Computed values

r2SCAN predicts that AuHg2BSe2S2 (space group Pmn21) has a harmonic average of the effective mass of holes over crystal directions of 0.717 m_0, a VRH shear modulus G of 18.00 GPa, an aggregate Young's modulus Y (VRH) of 48.08 GPa, a polycrystalline Poisson's ratio ν (Hill average) of 0.336 and a longitudinal sound speed in the polycrystalline material of 3.092 km s⁻¹. HSE06 gives KRb3Li2Bi2 (space group Pm) a mean bond length at the Rb site for 15-fold coordination of 4.150 Å and a mean bond length at the K site for 15-fold coordination of 4.149 Å. r2SCAN+D3(BJ)-ATM gives VWO5 (space group P4/n) a V/N of 13 A^3/atom. r2SCAN predicts that BaIn2AgZn (space group I4mm) (remark: without LO-TO splitting) has a top zone-centre optical mode of 143 cm^-1. r2SCAN predicts that Ni2PdSn (space group P4/mmm) has a DOS within ~0.4 eV of E_F of 0.723 states/eV per atom, a VRH shear modulus G of 75.45 GPa, an aggregate Young's modulus Y (VRH) of 198.4 GPa, a highest Γ-point phonon frequency of the simulation cell of 255.5 cm^-1, a polycrystalline Poisson's ratio ν (Hill average) of 0.315 and a longitudinal sound speed in the polycrystalline material of 5.209 km s⁻¹. r2SCAN predicts that Sc4InAl (space group P-6m2) has a V/N of 22 A^3/atom. rVV10 gives TiWCAs (space group P-6m2) a V/N of 14 A^3/atom. HSE06 predicts that CoFe2Cu2 (space group P2/m) has a formation energy per atom of 0.0 eV per atom. MS0 predicts that Hf3Te (space group Pm-3m) has a V/N of 21 A^3/atom. r2SCAN gives Ti2TaAl3 (space group Pmmm) a V/N of 16 A^3/atom. DD-RSH-CAM predicts that orthorhombic MgGeN2 has a theoretical direct band gap of 4.886 eV. Experimentally, MgGeN2 (Pna21) has a band gap of 4.28 eV (film, optical transmittance). DD-r2SCANH gives ZnZrN2 (space group I-42d) a theoretical band gap E_g of 3.3 eV.